Calculated properties

[DFT-r2SCAN] tetragonal Ni3PdMn3Fe7 [P4mm]: calculated VBM–CBM gap = 0.00 eV
[rSCAN] CuAl2-type iron digermanide: calculated VBM–CBM gap = 0.00 eV; vs lab value: band gap 0 eV (metallic, no gap)
[DFT-HSE06] orthorhombic copper aluminum disulfide [Fdd2]: calculated VBM–CBM gap = 3.20 eV; vs lab value: CuAlS2 (chalcopyrite, I-42d): band gap 3.5 eV (direct)
[DFT-HSE06] zircon-type ZrSiO4, +2% isotropic strain within the (110) plane: calculated VBM–CBM gap = 6.38 eV; vs lab value: unstrained ZrSiO4 (I41/amd): band gap 7.1 eV (estimate from synchrotron-excited luminescence spectra)
[HSE06+D3(BJ)] C20H18 [C2], at 3 GPa: calculated VBM–CBM gap = 3.62 eV
[DFT-HSE06] tetragonal CoUPbBaO6 [P4/nmm] (remark: doubtful): calculated VBM–CBM gap = 0.69 eV
[GW (G0W0 from r2SCAN)] monoclinic HgPbBaO2Br2 [Cm]: calculated VBM–CBM gap = 4.13 eV
[DFT-HSE06] orthorhombic VNbAl2O8 [Pmma], -1.2% isotropic strain within the (001) plane: calculated VBM–CBM gap = 4.61 eV
[DFT-HSE06] tetragonal Pb6CoLa [P4/mmm]: calculated VBM–CBM gap = 0.00 eV
[TASK] monoclinic ZnCd5S4TeSe [Pm]: calculated VBM–CBM gap = 1.72 eV
[DFT-r2SCAN] ZrMoN2 [P4/mmm]: calculated VBM–CBM gap = 0.00 eV
[MS2] tetragonal dimanganese boride [I4/mcm]: calculated VBM–CBM gap = 0.00 eV; vs lab value: Mn2B (phase not stated): band gap 0 eV (a metal, no gap)